[v2-sregTM] LaLuO2 (R-3m, no. 166), neutral interstitial H, supercell of 28 atoms: density of states within about 0.4 eV of the Fermi energy = 0.243 states/eV per atom
[MACE-MPA-0 (machine-learned potential)] Zn4CdSeTe4 (Cm, no. 8), Hg atom occupying a Cd lattice site, 1/5 substitution: substitutional energy = 0.8 eV
[LDA] MgZn2HgSTe3 (Pm) (remark: doubtful: it includes the strain energy of another functional's geometry): energy of mixing ΔE_mix (reference states: MgZn3STe3 and MgHg3STe3, both in space group Pm) = -3.533 meV per atom
[HSE] NdScO3 (Pnma): maximum site-projected spin moment = 2.880 Bohr magnetons [experiment: ordered moment 2.07 μB (for Nd, 0.5 K, powder neutron diffraction)]
[optPBE-vdW] Sc8SnSb5 (I-4), neutral Ar interstitial, 28-atom cell: density of states within about 0.4 eV of the Fermi energy = 0.870 states/eV per atom
[r²SCAN+SOC] Ir5MoV4 (110) (P4/mmm, no. 123), 3.9 Å thick film (remark: doubtful: it includes the strain energy of another functional's geometry): surface energy γ = 3.1 J m⁻²
[HSE12s] KLaS2 (R-3m), (11-20) surface, 6.4 Å film: electron affinity χ = 2.0 eV
[LDA (VWN)] La2Ir, (10-10) film, about 11 Å thick, with Lu for the outermost La: density of states within about 0.2 eV of the Fermi energy = 0.723 states/eV per atom
[SG4] GaAgPd2Sc4 (R-3m, no. 166), neutral vacant Ag site, supercell of 32 atoms: density of states within about 0.4 eV of the Fermi energy = 0.782 states/eV per atom
[HSE] NbTi4ZrN6 (P3m1, no. 156), neutral vacant N site (site 4 of 6), supercell of 48 atoms (remark: doubtful: the cells may differ in a second way, such as a distortion that only some of them made, so their differences needn't come from the stated change): density of states within about 0.4 eV of the Fermi energy = 0.321 states/eV per atom
[HSE] Ag5Zr3 (P4/mmm, no. 123): density of states within about 0.2 eV of the Fermi energy = 0.441 states/eV per atom
[r²SCAN] Tl4Br3At (Cmmm, no. 65), In atom occupying a Tl lattice site (next to 2 At and 4 Br), 1/16 substitution: a-axis lattice constant = 9.589 Å, b = 13.63 Å, unit-cell parameter c = 4.829 Å, average distance from the dopant site to its 6 nearest neighbors = 3.391 Å, relative change in volume per atom = -0.137 %
[HSE] Sn2Zn2NAs3 (C2, no. 5), P atom occupying an As lattice site (site 1 of 2), 1/12 substitution: computed widest DOS gap near the Fermi level EF = 0.380 eV, computed HOMO-LUMO energy gap ΔEHL = 0.380 eV
[HSE] GaK4Br5 (I4, no. 79), neutral vacant Br site (6-fold site), supercell size: 30 atoms, reference: pure elements: energy of formation = 3.9 eV
[r²SCAN] GaZn3Ag4Ba2 (P-4m2, no. 115), neutral vacant Ag site (site 1 of 3), supercell size: 30 atoms, reference: pure elements: energy of formation = 0.6 eV
[PET-OMAD-S (machine-learned potential)] MoTi (010) (Pmmn, no. 59), 7.9 Å thick film: surface energy γ = 2.7 J m⁻²
[HSE] Li2KAs (11-20) (R-3m, no. 166), 11.0 Å thick film: surface energy γ = 0.7 J m⁻²
[r²SCANh] CoMg2H5 (P4/nmm, no. 129), neutral vacant H site (site 2 of 2), supercell of 32 atoms (remark: doubtful: the run may have ended in a false, metastable or unconverged electronic or spin state): computed widest DOS gap near the Fermi level EF = 0.468 eV, computed HOMO-LUMO energy gap ΔEHL = 0.000 eV, total spin magnetic moment of the cell = 0.250 Bohr magnetons, maximum site-projected spin moment = 0.314 Bohr magnetons [experiment: undoped CoMg2H5 (P4/nmm): band gap 2.0 eV (empty Mg p-states to valence band edge, X-ray absorption and emission)]
[LDA] Fe4B3 (001) (C2/c, no. 15), 3.7 Å thick film (remark: doubtful: it includes the strain energy of another functional's geometry): surface energy γ = 4.1 J m⁻²
[optB86b-vdW] Hf3S5Te (P31m, no. 157), neutral vacant Hf site, supercell size: 54 atoms, reference: pure elements (remark: doubtful: it includes the strain energy of another functional's geometry): energy of formation = 6.6 eV
[GGA-PBEsol] GaAl3Rh8Fe2Ag2 (I4/mmm, no. 139): magnetic moment = 0.6 μB per atom
[LDA] SnTiS3Se, neutral vacant Se site (next to 2 Sn and 1 Ti) in a sheet, supercell of 36 atoms: total spin magnetic moment of the cell = 0.000 Bohr magnetons, maximum site-projected spin moment = 0.000 Bohr magnetons
[RS-DDH] K2TeCl4I2 (I4/mmm, no. 139): computed band gap Eg = 3.2 eV
[GGA-PBEsol] FeSi-type RuSi, Ir atom occupying a Ru lattice site, with 25% iridium (remark: doubtful): total spin magnetic moment of the cell = 0.392 Bohr magnetons, maximum site-projected spin moment = 0.100 Bohr magnetons
[r²SCAN+rVV10] K2NbRuO6 (Fm-3m), neutral O vacancy, 30-atom cell, from the pure elements: energy of formation = 3.5 eV
[r²SCAN] In2AgZr (P4/mmm, no. 123), Ta atom occupying a Zr lattice site, 1/8 substitution: density of states within about 0.4 eV of the Fermi energy = 0.360 states/eV per atom
[r²SCAN] Mn2Ge (P63/mmc), Ag substituting for Mn (11-fold site), 4.17% Ag: density of states within about 0.4 eV of the Fermi energy = 0.564 states/eV per atom, spin polarization near the Fermi level = -31.41 %, total spin magnetic moment of the cell = 76.98 Bohr magnetons, maximum site-projected spin moment = 3.679 Bohr magnetons
[GGA-PBEsol] Fe2Co5Ni3 (P3m1), Pt substituting for Co (site 5 of 5), 20% Pt: a-axis lattice constant = 2.530 Å, unit-cell parameter c = 20.23 Å, average distance from the dopant site to its 12 nearest neighbors = 2.590 Å, relative change in volume per atom = 7.217 %
[HSE] GaBP2 (Pmc21, no. 26), neutral antisite B on the Ga sublattice, supercell of 32 atoms: computed widest DOS gap near the Fermi level EF = 1.006 eV, computed HOMO-LUMO energy gap ΔEHL = 1.006 eV
[GGA-PBEsol] Cu3SbTe4 (I-42m), (100) surface, 15.1 Å film: work function Φ = 4.9 eV
[r²SCAN] AlCo3Nb2 (10-10) (P63/mmc, no. 194), 4.2 Å thick film: surface energy γ = 3.0 J m⁻²
[LDA] SiSn (Pmna), (100) surface, 6.3 Å film, hydrogen-capped (remark: doubtful: it includes the strain energy of another functional's geometry): surface energy referenced to the bulk and molecular H2 = 0.060 J m⁻²